{"formula": "BiSBr", "sg": "Pmmn", "measured": "BiSBr (Pnma): formation enthalpy = -168.2 kJ/mol (powder, 298 K, decomposition pressure measurements)", "xc": "r2SCAN+rVV10", "energy of formation [eV/atom]": -0.5}
{"formula": "CsAlGe₂Te₆", "sg": "P1", "xc": "GGA-PBE", "density [g/cm³]": 4.65, "energy above competing phases [meV/atom]": -1, "cohesive energy [eV/atom]": 2.98}
{"formula": "MgS", "sg": "F-43m", "xc": "r2SCAN+rVV10, averaged at 300 K", "mean hole mass [mₑ]": 1.56}
{"formula": "MgAl₂Se₄", "sg": "R3̄m", "xc": "an independent-particle absorption spectrum (r2SCAN+rVV10, shifted to HSE06's gap)", "birefringence at 589 nm": 0.079, "refractive index at 589 nm": 2.48, "calculated height of the onset of absorption above the band gap [eV]": 1.08}
{"formula": "GaTe₄(NH₂)", "sg": "P1", "xc": "HSE06+D3", "calculated least direct gap [eV]": 1.65, "density [g/cm³]": 5.59, "energy above competing phases [meV/atom]": 28}
{"formula": "CaPb2Cl6", "sg": "I4/mmm", "xc": "r2SCAN+rVV10", "net moment [μB/atom]": 0.0}
{"formula": "Pb4Sn(CO3)5", "sg": "P1", "xc": "r2SCAN, static, by perturbation theory", "powder's static d [pm/V]": 5.78, "static d for like polarisations in the best direction [pm/V]": 8.74}
{"formula": "Ce₄PdTl₁₂", "sg": "Im3̄m", "xc": "PBEsol, Reuss's bound at 300 K", "Reuss bulk modulus at 300 K by PBEsol [GPa]": 54.5}
{"formula": "TlLuS₂", "sg": "P3̄m1", "xc": "r2SCAN+rVV10", "density [g/cm³]": 7.40, "cohesive energy [eV/atom]": 4.93}
{"formula": "YSeF", "sg": "P6̄m2", "xc": "HSE06 hybrid DFT", "net moment [μB/atom]": 0.0}
{"formula": "WO₃N₂H₄", "sg": "P3₂21", "xc": "r2SCAN+rVV10", "density [g/cm³]": 4.99, "cohesive energy [eV/atom]": 4.65}
{"formula": "Ba2Cd2SbAs2", "sg": "C2/m", "xc": "r2SCAN+rVV10", "density-of-states mass of the electrons [mₑ]": 0.41, "electron mass in the lightest direction [mₑ]": 0.17, "electron mass in the heaviest direction [mₑ]": 2.77, "electrons' distance to the next band at their edge [eV]": 0.47, "density-of-states mass of the holes [mₑ]": 1.00, "hole mass in the lightest direction [mₑ]": 0.16}
{"formula": "Zn₂AlTaN₄", "sg": "I4̄", "case": "temperature: 300, grain: 20", "xc": "Boltzmann equation in PBEsol", "mean lattice thermal conductivity at 300 K by the Boltzmann equation in PBEsol [W/(m K)]": 44.56, "lattice thermal conductivity in PBEsol at 300 K in grains of 20 nm [W/(m K)]": 5.10}
{"formula": "Cs₄MoO₅", "sg": "C2", "xc": "r2SCAN meta-GGA", "net moment [μB/atom]": 0.0}
{"formula": "Rh3In3Ge4", "sg": "Im-3m", "xc": "a learned potential, at 300 K with vibrations, on a structure that the potential relaxed and DFT didn't", "volume at 300 K with vibrations by a learned potential [Å³ per atom]": 17.93}
{"formula": "CaScMg₆B₄", "sg": "P3m1", "xc": "r2SCAN meta-GGA", "share of sunlight that a flat surface absorbs [%]": 22, "plasmonic quality −ε1/ε2 at 800 nm": 0.90, "reflectance at 800 nm [%]": 83, "transmittance of daylight through a film 10 nm thick [%]": 30, "contrast of the reflectance between polarisations at 800 nm [points]": 11}
{"formula": "CaCrO₄", "sg": "I4₁/amd", "xc": "r2SCAN meta-GGA", "electronic permittivity": 3.41, "lowest optical vibration [cm⁻¹]": 59, "highest vibration at Γ, with the longitudinal shift [cm⁻¹]": 1025, "width of negative permittivity between 770 and 1250 cm⁻¹ [cm⁻¹]": 64}
{"formula": "CrSCl", "sg": "I4₁md", "case": "element: Cr", "xc": "PBEsol+U+V", "mean U by linear response [eV]": 6.23, "mean V to the ligands by linear response [eV]": 0.38, "d share of the valence-band top by PBEsol+U+V [%]": 11}
{"formula": "NiSiP₂", "sg": "I4̄2d", "xc": "r2SCAN meta-GGA", "calculated band gap [eV]": 0.0}
{"formula": "zinc-blende GaN", "sg": "F-43m", "measured": "band gap = 3.3 eV (zincblende, 0 K), density = 6.095 g/cm³ (zincblende)", "xc": "HSE06 hybrid DFT", "calculated least direct gap [eV]": 3.00, "calculated band gap with spin-orbit coupling [eV]": 3.00, "density [g/cm³]": 6.11, "energy above competing phases [meV/atom]": 9}
{"formula": "HgZn₄Cl₆", "sg": "P4̄m2", "xc": "r2SCAN meta-GGA", "energy of formation [eV/atom]": -1.0}
{"formula": "Pd₆SnTe₂", "sg": "I4mm", "xc": "r2SCAN meta-GGA", "net moment [μB/atom]": 0.0}
{"formula": "Ba2HgSn", "sg": "Fm-3m", "xc": "r2SCAN meta-GGA", "calculated least direct gap [eV]": 0.36}
{"formula": "Na₃ScF₆", "sg": "P2₁/c", "measured": "density = 2.87 g/cm³ (β, X-ray density, X-ray diffraction)", "xc": "r2SCAN meta-GGA", "density [g/cm³]": 2.94, "energy above competing phases [meV/atom]": -19, "cohesive energy [eV/atom]": 4.77}
{"formula": "CsAsCl₆", "sg": "P1", "xc": "r2SCAN+rVV10", "remark": "with a line 80% as strong at 378 cm⁻¹", "strongest Raman line between 120 and 400 cm⁻¹ [cm⁻¹]": 282}
{"formula": "Cs₂LiPS₄", "sg": "Imm2", "xc": "r2SCAN meta-GGA", "volume [Å³/atom]": 31}
{"formula": "LuSI", "sg": "Pmmn", "xc": "derived from perturbation theory for the dielectric response (r2SCAN)", "birefringence within the layers": 0.097}
{"formula": "SrC₄O₄", "sg": "P4/m", "xc": "r2SCAN, of the electrons alone, at long wavelengths", "birefringence": 0.368, "refractive index": 1.745}
{"formula": "FeOsP₈", "sg": "C2", "xc": "r2SCAN meta-GGA", "density [g/cm³]": 5.50, "energy above competing phases [meV/atom]": 44, "cohesive energy [eV/atom]": 4.35}
{"formula": "CdSc₂Se₄", "sg": "Fd3̄m", "xc": "r2SCAN+rVV10", "density [g/cm³]": 4.86, "energy above competing phases [meV/atom]": -3, "cohesive energy [eV/atom]": 4.56}
{"formula": "SrIrH₇", "sg": "P2₁2₁2", "xc": "r2SCAN+rVV10", "energy of formation [eV/atom]": -0.4}
{"formula": "NaPtSi3", "sg": "I4mm", "xc": "r2SCAN meta-GGA", "energy of formation [eV/atom]": -0.3}